the RPA on parting layers (on PBEsol's orbitals, with r²SCAN's spacing and relaxation) gives VO(PO4) [P4/n] a RPA exfoliation energy of 20.6 meV/Å^2.

HSE06+D3 predicts that alpha-lead(II) oxide has a theoretical band gap Eg of 1.8 eV. In experiments on PbO (P4/nmm), the band gap is 1.94 eV (an indirect gap, at 300 K, by optical absorption, on a single crystal).